Simulation summary

rhombohedral indium triphosphide in R-3m, No. 166, P-site As (AsP), 8.33% As / DFT (PBE) (remark: doubtful) / mean density of states in a window of roughly ±0.4 eV centred on EF 0.147 states/eV per atom
GeZrO4 in Cmmm, (100) surface, 9.9 Å film / HSE06@PBE / calculated bandgap energy 2.21 eV
orthorhombic SrCaRu2O6 in Amm2, No. 38, neutral O-site vacancy (VO) (site 4 of 4), 30-atom cell / DFT (PBEsol) / maximum change in position of a host atom 0.149 angstrom
orthorhombic molybdenum diphosphide in Cmc21, No. 36 / r2SCAN meta-GGA / calculated bandgap energy 0.00 eV [expt.: band gap = 0 eV (orthorhombic Cmc21, metallic, no gap)]